{"formula": "Hf₂WSb", "sg": "P4/mmm, tetragonal", "xc": "LDA (VWN)", "density of states within about 0.2 eV of the Fermi level [states/eV per atom]": 0.715, "mean Fermi velocity [10⁵ m/s]": 4.190}
{"formula": "GePTe₃", "sg": "R3̄, rhombohedral", "case": "-3% biaxial strain in the (0001) plane", "xc": "rVV10", "strain normal to the (0001) plane [%]": 4.863}
{"formula": "Ga₃In₂P₄Sb", "sg": "Imm2, orthorhombic", "case": "on the lattice of Ga3In2As4Sb", "xc": "PET-MAD-S 1.6 (machine-learned potential)", "remark": "without LO-TO splitting", "top optical phonon [cm⁻¹]": 331}
{"formula": "Rb₂Ag₂SeTe", "sg": "P6̄m2, hexagonal", "case": "-1% biaxial strain in the (10-10) plane", "xc": "HSE06", "computed smallest direct gap [eV]": 0.674, "energy relative to the unstrained cell [meV/atom]": 0.978, "mean in-plane stress, positive in tension [GPa]": -0.484}
{"formula": "WNb2Mo3", "sg": "Amm2", "xc": "PBEsol", "remark": "without LO-TO splitting", "top optical phonon [cm⁻¹]": 265}
{"formula": "ZrPdGa", "sg": "Cm", "xc": "HSE06", "density of states within about 0.4 eV of the Fermi level [states/eV per atom]": 0.470}
{"formula": "V₂Ta₃", "sg": "R3̄m, rhombohedral", "xc": "r²SCAN", "density [g/cm³]": 13.21, "mean distance to the nearest neighbour [Å]": 2.692, "lattice constant a [Å]": 4.514, "lattice constant c [Å]": 13.78, "mean distance from the Ta site to its 8 nearest neighbours [Å]": 2.788}
{"formula": "BaSiTeO₆", "sg": "P6̄c2, hexagonal", "xc": "PBEsol", "elastic constant C33 [GPa]": 142.8, "elastic constant C44 [GPa]": 35.39, "Poisson's ratio (Hill average)": 0.301, "longitudinal speed of sound in a polycrystal [km/s]": 5.896, "transverse speed of sound in a polycrystal [km/s]": 3.147, "elastic Debye temperature [K]": 435.9}
{"formula": "In2O3", "sg": "P63/mmc", "xc": "mBEEF", "volume [Å³ per atom]": 13.6, "measured": "In2O3 (R-3c): volume = 12.61 Å³/atom (diffraction)"}
{"formula": "K₂OsO₂Br₄", "sg": "I4/mmm, tetragonal", "xc": "MS0", "energy of formation [eV per atom]": -1.19}
{"formula": "Pt₂AuAl", "sg": "P4/mmm, tetragonal", "case": "on the lattice of Pt2CuAl", "xc": "HSE12", "density of states within about 0.2 eV of the Fermi level [states/eV per atom]": 0.109}
{"formula": "Zn₂SnSe₄", "sg": "I4̄, tetragonal", "case": "at 1.5 GPa", "xc": "r²SCAN", "static permittivity": 10.3}